DFT results

Experiment gives BN (hexagonal (h-BN), P63/mmc) a smallest direct gap of 6.45 eV (film, doped, 300 K, photocurrent excitation spectroscopy). With r2SCAN+rVV10, we obtain for BN (Fmm2) (+5.4% shear strain between [001] and [010]) a calculated minimum direct band gap of 5.141 eV.
With r2SCAN+D3(BJ), we obtain for HHgCl3 (P-1) (at 1.5 GPa) a calculated minimum direct band gap of 3.312 eV.
Experiment gives BiMgBaF (P4/nmm) a band gap of 0.9 eV (LaOAgS-type (1111) tetragonal, powder, diffuse reflectance). Calculations on BiMgBaF (P4/nmm, No. 129) with PBE0 yield a calculated minimum direct band gap of 2.231 eV.
With DFT-PBEsol, we obtain for GaAlPSb (P-4m2) (at 1.5 GPa) a calculated minimum direct band gap of 0.324 eV.
With rev-vdW-DF2, we obtain for ordered Zr0.5Hf0.5C (R3m, No. 160) a calculated minimum direct band gap of 0.372 eV.
As measured, Ga0.25Al0.75N (alloy, wurtzite, P63mc) has a band gap of 5.25 eV (film, 300 K, deep-UV photoluminescence). With WC, we obtain for ordered Ga0.25Al0.75N (C2/m, No. 12) (at 4 GPa) a calculated minimum direct band gap of 3.576 eV.
With PBE0, we obtain for Al2CaC2 (P-3m1, No. 164) a calculated minimum direct band gap of 3.491 eV.
Calculations on SnGeSiO6 (P312, No. 149) with DFT-PBEsol yield a calculated minimum direct band gap of 2.244 eV.
Calculations on CdKAs (P4/nmm, No. 129) with DFT-HSE06 yield a calculated minimum direct band gap of 0.964 eV.
With DD-r2SCANH, we obtain for GaIn2P3 (I-4m2, No. 119) (-2.25% biaxial strain in the (001) plane) a calculated minimum direct band gap of 1.721 eV.
With DFT-HSE06, we obtain for Ga2BN2P (Imm2) (+2% uniaxial strain along [001]) a calculated minimum direct band gap of 2.309 eV.
Calculations on GaZnCsF6 (P312, No. 149) with AM05 yield a calculated minimum direct band gap of 5.053 eV.
With RS-DDH, we obtain for Ba2CuO2F (R-3m) (+1% biaxial strain in the (0001) plane) a calculated minimum direct band gap of 4.803 eV.
Calculations on GaVO4 (C2/m) with GW (G0W0 from HSE06) yield a calculated minimum direct band gap of 4.510 eV.
Calculations on ordered MgS0.6Se0.4 (Cm, No. 8) (+2.4% biaxial strain in the (001) plane) with DFT-HSE06 yield a calculated minimum direct band gap of 3.855 eV.
With DFT-HSE06, we obtain for Cd5HgS2Te4 (P3m1) a calculated minimum direct band gap of 0.736 eV and a directional harmonic mean hole mass ⟨1/mh*⟩⁻¹ of 0.231 m_e.
Calculations on Rb2SCl6 (Fm-3m) (+1% uniaxial strain along [111]) with PBEsol+D3(BJ) yield a calculated minimum direct band gap of 2.237 eV.
With DFT (LDA), we obtain for Al2B3N5 (I-4m2, No. 119) a calculated minimum direct band gap of 3.247 eV.
Calculations on BiScRa2O6 (Fm-3m, No. 225) with r2SCANh+SOC yield a calculated minimum direct band gap of 3.060 eV.
Experimentally, unstrained MgO (rock-salt, Fm-3m) has a band gap of 8.0 eV (approximate value). With revPBE0, we obtain for MgO (P3m1) (+1.2% shear strain between [1-100] and [11-20]) a calculated minimum direct band gap of 6.034 eV.
With DFT-r2SCAN, we obtain for B5N3PAs (Imm2, No. 44) (+0.75% shear strain between [001] and [100]) a calculated minimum direct band gap of 0.715 eV.
With DFT-HSE06, we obtain for Pb5SnTe6 (C2/m) a calculated minimum direct band gap of 0.905 eV.
Calculations on SnZnCuNaSe4 (I-4, No. 82) with r2SCAN+D3(BJ) yield a calculated minimum direct band gap of 0.505 eV.
With DFT (LDA), we obtain for Al2S2ClBr (Cm) (+1.2% biaxial strain in the (010) plane) a calculated minimum direct band gap of 3.115 eV.
With GW (G0W0 from HSE06), we obtain for GaIn3ScN5 (R3m, No. 160) a calculated minimum direct band gap of 1.407 eV.
Calculations on CdCu2GeSe2S2 (P1, No. 1) with DFT-HSE06 yield a calculated minimum direct band gap of 1.359 eV.
Calculations on Ga2AlP2Sb (Cm, No. 8) (-1% biaxial strain in the (100) plane) with GW (G0W0 from HSE06) yield a calculated minimum direct band gap of 1.611 eV.
Calculations on Bi2LaO4Br (P4/mmm, No. 123) (+1.6% uniaxial strain along [100], other dimensions held) with vdW-DF3-opt1 yield a calculated minimum direct band gap of 1.487 eV.
With sX-LDA, we obtain for AgBa2Sb (Fm-3m, No. 225) a calculated minimum direct band gap of 0.718 eV.
With DFT-HSE06, we obtain for beta-tellurium trioxide a calculated minimum direct band gap of 2.933 eV.
Calculations on GaGeO3 (P-31m) (-3.6% uniaxial strain along [11-20], other dimensions held) with DD-PBE0 yield a calculated minimum direct band gap of 5.495 eV.
With rev-vdW-DF2, we obtain for ordered Ge0.5Si0.5O2 (I4_1md, No. 109) (+2% uniaxial strain along [110], other dimensions held) a calculated minimum direct band gap of 3.051 eV.